## CoCuGe2 (space group Pmn21), +1% biaxial strain in the (100) plane
PBE results
density of electronic states g(E) within roughly 0.2 eV on either side of the Fermi level: 0.404 states/eV per atom

## Zn2InGaO5 (space group P63/mmc), +4.5% biaxial strain in the (0001) plane
PBE results
unit cell dimension a: 3.502 Å
c: 21.78 Å
crystal density: 5.676 g/cc
mean NN distance: 2.003 Å
minimum first-shell distance around Zn: 1.981 Å
largest Zn–ligand distance in the first coordination shell: 2.083 Å
experiment: unstrained Zn2InGaO5 (P63/mmc): a = 3.291, c = 22.485 Å (single crystal, single-crystal XRD)

## MoCrSb4 (space group P2/m)
PET-OMat-S (machine-learned potential) results
shear modulus (VRH average): 34.66 GPa
Young's modulus (Voigt–Reuss–Hill average): 85.46 GPa
Γ-point frequency of the computational cell's topmost phonon branch: 256.9 cm-1
polycrystalline Poisson's ratio ν (Hill average): 0.233
polycrystalline longitudinal sound velocity: 3.639 km/s
transverse wave speed cT in a polycrystalline solid: 2.147 km/s

## monoclinic Hf3CN2 (space group C2/m, No. 12)
r2SCAN results
density of electronic states g(E) within roughly 0.4 eV on either side of the Fermi level: 0.235 states/eV per atom
energy relative to the C2/m ordering with 44% unlike pairs: -5.380 meV/atom

## hexagonal WMoS2Se2 (space group P-6m2, No. 187), uniaxial [1-100] strain of +1.5%, laterally clamped
LDA results
remark: doubtful
electron effective mass: 0.37 m_0

## rhombohedral Cd6HgTe7 (space group R3m, No. 160)
PET-OMat-S (machine-learned potential) results
average volume per atom: 36.5 Å³ per atom

## InB2N3 (space group P3m1)
PET-OMat-S (machine-learned potential) results
elastic tensor component C44: 103.6 GPa
polycrystalline Poisson's ratio ν (Hill average): 0.300
polycrystalline longitudinal sound velocity: 7.852 km/s
transverse wave speed cT in a polycrystalline solid: 4.197 km/s
Debye temperature ΘD from the average sound velocity: 673.4 K

## monoclinic PtPdSi2 (space group P21/m, No. 11)
PBEsol results
average volume per atom: 14.7 Å³ per atom

## KNaSbNbO6 (space group F-43m)
HSE06@PBE results
calculated minimum direct band gap: 4.161 eV

## tetragonal CsLaBi2O7 (space group P4/mmm, No. 123)
SevenNet-l3i5 (machine-learned potential) results
minimum optical phonon frequency ω_min at the Γ point (imaginary modes negative): 33.12 cm-1

## ordered W0.5Mo0.5Se2, freestanding sheet
MS2 results
E_vac − E_CBM: 3.82 eV

## triclinic Pb2B2O5 (space group P-1, No. 2)
PBEsol results
directionally averaged hole effective mass (harmonic mean): 2.165 m_0